Calculated properties

Cu3AsS4 in I-42m, Mn substituting for As, 1 in 5
functional: GGA-PBEsol
substitution energy: -1.2 eV

WNbTa₂S₈ in P3m1, no. 156, Sb substitutional on Ta (Sb_Ta) (site 2 of 2), substituted fraction x = 1/6
functional: MGGAC
density of states within about 0.4 eV of the Fermi level: 0.464 states/eV per atom

Cd₂Pb₄Se₅Te in P-3m1, no. 164, (10-10) slab, d_slab = 7.4 Å
functional: TASK
electron affinity: 3.2 eV

UFe2CSi in Cmcm, (100) surface, 7.3 Å film
functional: r²SCAN
remark: doubtful: the cells may be in different spin or electronic states, so their differences needn't come from the stated change
density of states within about 0.2 eV of the Fermi level: 0.880 states/eV per atom
spin polarisation near the Fermi level: -14.05 %
largest spin moment on one atom: 2.398 μB

Bi₂Au₇CdPd₈ in Cm, no. 8
functional: GGA-PBEsol
density: 15.16 g/cm³
mean distance to the nearest neighbour: 2.828 Å
lattice constant a: 9.583 Å
lattice constant b: 8.687 Å
lattice constant c: 7.992 Å
β of the conventional cell: 114.7 °

IrTiGe in P-6m2, no. 187
functional: GGA-PBEsol
elastic constant C33: 375.2 GPa
elastic constant C44: 64.61 GPa
Poisson's ratio (Hill average): 0.318
longitudinal speed of sound in a polycrystal: 5.294 km/s
transverse speed of sound in a polycrystal: 2.733 km/s
elastic Debye temperature: 371.6 K
experiment: IrTiGe (Pnma): Debye temperature = 399 K (polycrystal, calorimetric, T^3 term of low-temperature specific heat)

NbTi₅CN₅ in P3m1, no. 156, neutral C-site vacancy (V_C), 48-atom host supercell, chemical potentials taken from the elemental phases
functional: HSE
remark: doubtful: it includes the strain energy of another functional's geometry
defect formation energy: 1.3 eV

Sr4PBr5 in C2/m
functional: GGA-PBEsol
volume: 35 Å³ per atom

Ga₅AlPAs₂Sb₃ in Cm, no. 8
functional: mBEEF
calculated band gap: 0.3 eV

FeScC₂ in P4/nmm, no. 129, (100) slab, d_slab = 8.3 Å
functional: r²SCAN
surface energy: 1.9 J/m²

FeAsTe in P21/c, (010) surface, 6.0 Å film
functional: HSEsol
calculated band gap: 1.1 eV

Zn₇Cu₂La₃ in C2/m, no. 12
functional: r²SCAN
shortest distance between two atoms: 2.547 Å

ordered Hf₀.₆Ti₀.₄Se₂ in C2/m, no. 12, two-dimensional crystal, 2 ML
functional: HSE06+D3
cleavage energy: 0.3 J/m²

Ni₅Co in P-6m2, no. 187, (11-20) slab, d_slab = 4.9 Å
functional: r²SCAN
surface energy: 2.5 J/m²

HfZr2TaSe8 in C2/m, neutral Zr interstitial, 24-atom cell
functional: optB86b-vdW
density of states within about 0.4 eV of the Fermi level: 0.400 states/eV per atom

Y2Ga3ScN6 in C2
functional: BEEF-vdW
calculated band gap: 1.6 eV

PtRh in P4/nmm, no. 129, (001) slab, d_slab = 7.7 Å
functional: HSE
density of states within about 0.2 eV of the Fermi level: 0.652 states/eV per atom

Al₃NiSc₃Si₂ in P-62m, no. 189
functional: GGA-PBEsol
lowest optical phonon at the zone centre (negative if imaginary): 171.1 cm⁻¹

ZnMg₂O₃ in Cmc2₁, no. 36, (110) slab, d_slab = 9.8 Å
functional: rigid-ion Morse (force field)
surface energy: 1.3 J/m²

Ag₂Au₂Sr in I4/mmm, no. 139, (100) slab, d_slab = 8.3 Å
functional: optB88-vdW
remark: doubtful
density of states within about 0.2 eV of the Fermi level: 0.439 states/eV per atom

MnPd3Ga2 in P4/mmm, (110) surface, 6.6 Å film
functional: r²SCAN
spin polarisation near the Fermi level: -9.57 %
largest spin moment on one atom: 4.412 μB

Hg₆Mg₄Te₃S₅Se₂ in C2, no. 5
functional: PET-OMAD-S+D3(BJ) (machine-learned potential)
energy of formation: -0.5 eV per atom

PdYBC in P4/nmm, no. 129
functional: GGA-PBEsol
energy of formation: -0.6 eV per atom

Ge₂TeS₂ in Cc, no. 9, neutral Te-site vacancy (V_Te), 30-atom host supercell, chemical potentials taken from the elemental phases
functional: r²SCAN
defect formation energy: 0.9 eV

AgSc₃Mg₂ in P4/mmm, no. 123
functional: GGA-PBEsol
energy of formation: -0.1 eV per atom

ordered Sn₀.₅Si₀.₅O₂ in I4₁md, no. 109
functional: SevenNet-l3i5 (machine-learned potential)
highest zone-centre vibration of the computed cell: 839.3 cm⁻¹

Rh₂IrTi₃ in P4/mmm, no. 123, Nb substitutional on Ti (Nb_Ti) (next to 8 Rh and 4 Ti), substituted fraction x = 1/12
functional: HSE
density of states within about 0.4 eV of the Fermi level: 0.639 states/eV per atom

SnCuSb₂ in I-42d, no. 122, (110) slab, d_slab = 4.3 Å
functional: r²SCAN
mean distance to the nearest neighbour: 2.714 Å
distance between the film's outermost nuclei: 2.333 Å
shortest distance between two atoms: 2.601 Å

Rh₇W in Fm-3m, no. 225
functional: r²SCAN
lattice constant a: 7.646 Å

SrAuSbTe3 in P21/m, (010) surface, 11.0 Å film
functional: r²SCAN
surface energy: 0.4 J/m²

Zn₄Ni₅Ir in P4/mmm, no. 123, (101) slab, d_slab = 10.4 Å
functional: vdW-DF2
work function: 4.7 eV

delafossite CoPtO₂
functional: WC
density of states within about 0.4 eV of the Fermi level: 0.252 states/eV per atom